InTaOs2 (Fm-3m)
functional: r2SCAN
ΔEf: -0.15 eV per atom

Au3Zr3Hf2B (P63/mcm)
functional: r²SCAN+rVV10
ΔEf: -0.59 eV per atom

Fe3AgO6 (R3)
functional: r²SCAN+U
ΔEf: -1.25 eV per atom

FeTiNbO6 (Pna21)
functional: r²SCAN+U
ΔEf: -2.66 eV per atom

CaS2O6 (P21/c)
functional: r2SCAN
ΔEf: -1.92 eV per atom

NaBiTc2O6 (R3)
functional: r2SCAN
ΔEf: -1.61 eV per atom

InLa2I2 (P-3m1)
functional: r²SCAN+rVV10
ΔEf: -1.19 eV per atom

NiNa2F5 (C2/c)
functional: r²SCAN+U
ΔEf: -2.50 eV per atom

CsK2Au3Bi2 (C2/m)
functional: r²SCAN+rVV10
ΔEf: -0.40 eV per atom

CaRbF3 (I4/mcm)
functional: r²SCAN0
ΔEf: -3.79 eV per atom

LiRbBr2 (Cmcm)
functional: r2SCAN
ΔEf: -1.87 eV per atom

Hg3K2O4 (C2/m)
functional: r2SCAN
ΔEf: -0.79 eV per atom

BiSeI (Pnma)
functional: vdW-DF3-opt2
ΔEf: -0.42 eV per atom
lab value: formation enthalpy = -102.4 kJ/mol (powder, 298 K, EMF with an ionic-liquid electrolyte)

MnAs2 (I4/mcm)
functional: r2SCAN
ΔEf: -0.11 eV per atom

CdSb2O6 (P-31m)
functional: PBE
ΔEf: -1.32 eV per atom

Zr2NiS4 (Cm)
functional: r2SCAN
ΔEf: -1.57 eV per atom